{"compound": "Ba₄AsS₂(0 1 2) surface", "space_group": "Cmcm", "method": "r²SCAN", "surface energy σ [J/m^2]": 0.43}
{"compound": "SrCa3Pt", "space_group": "Cmmm", "system": "(120) surface", "method": "r²SCAN", "surface energy σ [J/m^2]": 0.52}
{"compound": "disodium ditungstate", "space_group": "Cmc2₁", "lab value": "Na2W2O7 (Cmce): volume 14.36 Å³/atom (diffraction)", "method": "r²SCAN", "mean atomic volume [Å³/atom]": 12.6}
{"compound": "alpha-manganese(II) molybdate", "space_group": "C2/m", "lab value": "density 4.05 g/cm³ (α, 297 K, pycnometry)", "method": "r2SCAN+U+rVV10", "crystal density [g/cc]": 4.19, "energy above the convex hull of competing phases [meV atom⁻¹]": 48}
{"compound": "Mg₄TeSe₃", "space_group": "P-43m", "method": "r2SCAN+rVV10", "magnetic moment [Bohr magnetons per atom]": 0.00}
{"compound": "AlV3O9", "space_group": "C2/c", "method": "HSE", "E_form [eV atom⁻¹]": -2.54}
{"compound": "LaRhHg", "space_group": "P-62m", "method": "r²SCAN", "E_form [eV atom⁻¹]": -0.67}
{"compound": "BiInTe", "space_group": "Pnma", "method": "HSE06 with spin-orbit coupling", "difference between the direct and fundamental band gaps (HSE06+SOC) [eV]": 0.02, "Eg(HSE06) − Eg(HSE06+SOC) [eV]": 0.61}
{"compound": "Y2PtSi2", "space_group": "C2/m", "method": "r²SCAN", "E_form [eV atom⁻¹]": -1.12}
{"compound": "PrMn₄Al₈", "space_group": "I4/mmm", "method": "r²SCAN", "shear elastic modulus [GPa]": 76, "modulus of elasticity in tension [GPa]": 179}
{"compound": "Mn₂CoSi(1 0 1) surface", "space_group": "I-4m2", "method": "r²SCAN", "surface energy σ [J/m^2]": 2.09}
{"compound": "Mg₃Ni₃MnO₈", "space_group": "C2/m", "method": "derived from the RPA on the spins' coupling (on r2SCAN+U's orbitals)", "magnitude of the RPA energy difference between FM and the most stable non-FM spin configuration [meV per magnetic atom]": 65}
{"compound": "Sr₂OsH₆", "space_group": "Fm-3m", "method": "r²SCAN", "compression modulus [GPa]": 54}
{"compound": "gamma-dinickel orthosilicate", "method": "r2SCAN+DMFT at 600 K", "magnetic-ion contribution to the states at the poorer edge of the DMFT gap (0 if there is no gap or a wide band sets it) [%]": 55}
{"compound": "27R-carborundum(10-11) surface", "lab value": "SiC (hexagonal, P63mc): mean surface energy 3 J/m²", "method": "r2SCAN+rVV10", "remark": "may be polar", "surface energy σ [J/m^2]": 3.57}
{"compound": "Er₃Ag₃Ga₈", "space_group": "Immm", "method": "r²SCAN", "mean atomic volume [Å³/atom]": 18.4}